According to DFT (LDA), WMo2 (space group #69) has a mean atomic volume of 15.2 Å³ per atom. Experimentally, unstrained NiAl (Pm-3m) has a volume of 11.96 Å³/atom (diffraction). At the DFT-PBE level, B2 NiAl (space group Pm-3m) (-1% uniaxial strain along [111]) shows a mean atomic volume of 12.0 Å³ per atom. At the MACE-MPA-0 (machine-learned potential) level, ordered Zn0.5Hg0.5Se (space group #123) (1.5 GPa) shows a mean atomic volume of 21.8 Å³ per atom. Experimentally, Ga2O3 (C2/m) has a volume of 10.44 Å³/atom (273 K, diffraction). At the CHGNet 0.3.0 (machine-learned potential) level, β-gallium(III) oxide shows a mean atomic volume of 11.0 Å³ per atom. According to rigid-ion Morse (force field), SnGeSi2O8 (space group #44) ((001)-plane biaxial strain: -1%) has a mean atomic volume of 9.4 Å³ per atom. According to DFT-PBEsol, LiTiWO5 (space group Amm2) (-0.75% uniaxial strain along [001]) has a mean atomic volume of 11.6 Å³ per atom. Experimentally, GaP (F-43m) has a volume of 20.24 Å³/atom (diffraction). At the GFN1-xTB (tight binding) level, 2H-gallium phosphide shows a mean atomic volume of 22.5 Å³ per atom. At the PBE+D3(BJ) level, GaB7N6P2 (space group Cm) (at 1.5 GPa) shows a mean atomic volume of 10.5 Å³ per atom. At the RPBE level, K2CuSbCl6 (space group #225) shows a mean atomic volume of 29.9 Å³ per atom. According to DFT-PBEsol, Cu4BiAs3S4 (space group #6) ((001)-plane biaxial strain: +0.8%) has a mean atomic volume of 20.2 Å³ per atom. Experimentally, FeTe2 (Pnnm) has a volume of 21.44 Å³/atom (diffraction). According to TPSS, orthorhombic iron ditelluride has a mean atomic volume of 21.0 Å³ per atom. As measured, HfO2 (P21/c) has a volume of 11.53 Å³/atom (diffraction). At the MACE-MPA-0 (machine-learned potential) level, rutile hafnia (space group #136) shows a mean atomic volume of 12.7 Å³ per atom. At the PET-MAD-S 1.6 (machine-learned potential) level, NaAg3I4 (space group P-43m) (+0.75% biaxial strain in the (001) plane) shows a mean atomic volume of 37.4 Å³ per atom. According to PET-OMAD-S (machine-learned potential), InGa5Sc2N8 (space group #111) (+1% axial strain in the [001] direction) has a mean atomic volume of 12.6 Å³ per atom. According to DFT-PBEsol, Cd5Zn5S2Te8 (space group #8) ((100)-plane biaxial strain: +1%) has a mean atomic volume of 29.4 Å³ per atom. According to PET-OMat-S (machine-learned potential), Ba2La2MnO6 (space group I4/mmm) has a mean atomic volume of 17.7 Å³ per atom. As measured, unstrained SiC (R3m) has a volume of 10.36 Å³/atom (diffraction). At the non-SCC DFTB (tight binding) level, 4H-SiC (space group P63mc) (+2.4% biaxial strain in the (0001) plane) shows a mean atomic volume of 11.0 Å³ per atom. At the MACE-MPA-0 (machine-learned potential) level, Cd2HgTe3 (space group #22) shows a mean atomic volume of 36.9 Å³ per atom. According to PET-OMat-S (machine-learned potential), NdGa3 (space group #221) ((001)-plane biaxial strain: -0.8%) has a mean atomic volume of 21.2 Å³ per atom. At the PET-OMat-S (machine-learned potential) level, ordered Sn0.1Si0.4Ge0.5 (space group #8) (-1.5% axial strain in the [010] direction) shows a mean atomic volume of 23.1 Å³ per atom. According to DFT-r2SCAN, SrCaO2 (space group R-3m) (-2.4% uniaxial strain along [0001]) has a mean atomic volume of 15.3 Å³ per atom. At the GFN1-xTB (tight binding) level, In2GaAlAs4 (space group #156) shows a mean atomic volume of 24.7 Å³ per atom. Measurements on PtSe2 (P-3m1) find a volume of 20.18 Å³/atom (diffraction). According to PBE+D3(BJ), CdI2-type platinum diselenide has a mean atomic volume of 19.8 Å³ per atom. According to PET-MAD-S 1.6 (machine-learned potential), SnSi5 (space group P3m1) (-0.5% biaxial strain in the (0001) plane) has a mean atomic volume of 22.2 Å³ per atom. In experiments on Ba2LaNbO6 (C2/m), the volume is 16.10 Å³/atom (diffraction). According to DFT-PBE, Ba2LaNbO6 (space group #12) has a mean atomic volume of 16.6 Å³ per atom. According to DFT-PBEsol, Ge3C (space group #115) ((110)-plane biaxial strain: -2.4%) has a mean atomic volume of 16.4 Å³ per atom. At the DFT-PBE level, TaNb3P4 (space group P1) shows a mean atomic volume of 15.9 Å³ per atom. According to DFT-r2SCAN, InAlO3 (space group #221) has a mean atomic volume of 9.9 Å³ per atom. At the GFN1-xTB (tight binding) level, ordered WS1.5Se0.5 (space group #25) shows a mean atomic volume of 17.5 Å³ per atom. At the Tersoff (force field) level, CSi7 (space group #146) ((0001)-plane biaxial strain: -0.8%) shows a mean atomic volume of 15.4 Å³ per atom. According to DFT-PBEsol, Sc4YN5 (space group #139) (+1% axial strain in the [001] direction) has a mean atomic volume of 11.9 Å³ per atom. At the MACE-MPA-0 (machine-learned potential) level, PtNi3Al4 (space group #146) shows a mean atomic volume of 13.0 Å³ per atom.